Computed values

We ran r2SCAN meta-GGA on cubic WMo2Tc (Fm-3m, no. 225) and found that its net magnetic moment μ is 0.00 Bohr magnetons per atom.

We ran r2SCAN+rVV10 on CuCdBS3 (Cc) and found that its calculated minimum direct band gap is 1.80 eV.

We ran r2SCAN+rVV10 on the (001) surface of WTe5 (Cmcm) and found that its surface energy γ is 0.14 J/m².

When trigonal Cd2Sn2GeTe3SeS (P3m1, no. 156) is calculated with r2SCANh, of the electrons alone, at long wavelengths, the Δn is 0.637 and the optical index n is 3.748.

Measurements on Mg3P2 (Ia-3) find a volume of 21.65 Å³/atom (diffraction). When cubic Mg3P2 (Ia-3, no. 206) is calculated with r2SCAN meta-GGA, the cell volume per atom is 21.7 Å³/atom.

When tetragonal KMn4GeAs2 (P4/mmm, no. 123) is calculated with r2SCAN meta-GGA, the bulk modulus K is 34 GPa.

We ran r2SCAN+rVV10 on tetragonal Cd2AsBr (I-42d, no. 122) and found that its electron effective mass m* is 0.12 m₀.

We ran r2SCAN meta-GGA on orthorhombic BaIn2O4(0 0 1) (Pna2_1, no. 33) (remark: may be polar) and found that its surface energy γ is 0.91 J/m².

We ran r2SCAN meta-GGA on the (10-11) surface of AcBeSi (P63/mmc) and found that its surface energy γ is 1.19 J/m².

We ran r2SCAN meta-GGA on the (010) surface of K2GeH2 (P-1) and found that its surface energy γ is 0.15 J/m².

We ran r2SCAN, from the Fermi surface on hexagonal Ta2V3Si (P6_3/mmc, no. 194) and found that its mean plasma energy ħω_p is 3.45 eV.

When ScTe2 (P-3m1) is calculated with r2SCAN+D4, from the Fermi surface, the mean plasma energy ħω_p is 4.01 eV.

We ran r2SCAN meta-GGA on cubic V2WRe (Fm-3m, no. 225) and found that its elastic shear modulus is 124 GPa and its Young's modulus of elasticity is 324 GPa.

We ran Boltzmann equation in PET-MAD, on a structure that the potential relaxed and DFT didn't on rhombohedral Cu3TaTe3S (R3m, no. 160) (temperature: 300) and found that its relative coherence contribution to the lattice thermal conductivity at 300 K (BTE, machine-learned potential) is 0.95 %, its Γ_4ph/Γ_total of heat-carrying modes (300 K, BTE, ML potential) is 11.8 %, its phonon mean-free-path at a normalised accumulated thermal conductivity of 0.5 at 300 K (Peierls–Boltzmann equation, ML interatomic potential) is 117.2 nm, its κph(300 K) along a from Boltzmann transport with a machine-learned force field is 5.00 W m-1 K-1, its phononic thermal conductivity κph parallel to the crystallographic b axis at 300 K from the BTE with a machine learning potential (MLP) is 5.00 W m-1 K-1 and its lattice thermal conductivity along the c axis at 300 K (BTE, MLIP) is 5.06 W m-1 K-1.

When monoclinic Zn2Si2SbAs3 (C2, no. 5) is calculated with r2SCAN meta-GGA, the formation energy per atom is -0.20 eV per atom.

We ran r2SCAN+U, with HSE06's ε∞ on orthorhombic LiFeO2 (Pna2_1, no. 33) and found that its highest Γ-point phonon frequency including LO–TO splitting is 757 cm⁻¹.

As measured, Fe3Sn (P63/mmc) has a net moment of 1.7 μB/atom (at 2 K, by SQUID magnetometry, on a single crystal). We ran r2SCAN meta-GGA on cubic Fe3Sn (Pm-3m, no. 221) and found that its net magnetic moment μ is 1.98 Bohr magnetons per atom.

When tetragonal TlCu2Se2 (I4/mmm, no. 139) is calculated with r2SCAN meta-GGA, the density ρ is 7.64 g/cc, the energy above the convex hull of competing phases is -41 meV per atom, the cohesive energy per atom is 3.30 eV per atom and the density of states at the Fermi energy is 0.44 per eV per atom.

We ran HSE06 hybrid DFT on trigonal AgScTe2 (P3m1, no. 156) and found that its cell volume per atom is 29.4 Å³/atom.

We ran HSE06, on the structure from r2SCAN, of the electrons alone, at long wavelengths on orthorhombic AlGeF5 (P2_12_12_1, no. 19) and found that its HSE06 birefringence is 0.030 and its n_HSE06 is 1.522.

We ran DFT (PBEsol) on MnCoNi6 (Fm-3m) and found that its phonon-limited resistivity along the most conductive direction at 300 K is 3.43 μΩ·cm, its average phonon-limited current spin polarization is 86 %, its magnitude of the mean spin polarization P of the phonon-limited conductivity is 86 % and its phonon-limited current spin polarization P, maximized over direction is 86 %.

We ran Boltzmann equation in r2SCAN+rVV10 on triclinic Re4PS8Br2 (P-1, no. 2) (temperature: 300) and found that its r2SCAN BTE lattice thermal conductivity at 300 K, averaged over x, y and z is 4.82 W m-1 K-1, its mean relative phonon linewidth at 300 K (BTE, r2SCAN) is 6.60 % and its wave-like tunneling fraction of the lattice thermal conductivity at 300 K from the Boltzmann transport equation with r2SCAN is 4.00 %.

When trigonal Ba10Ru6O31 (P31m, no. 157) (temperature: 300) is calculated with r2SCAN meta-GGA, the fractional four-phonon contribution to the inverse lifetime of heat-carrying phonons at 300 K from Boltzmann transport theory at the r2SCAN level is 9.8 % and the Λ at κ_cum/κL = 0.5 (r2SCAN phonon BTE, 300 K) is 26.3 nm.

When the (201) surface of Pd5Cu2In2 (P4/mmm) is calculated with r2SCAN meta-GGA, the surface energy γ is 1.38 J/m².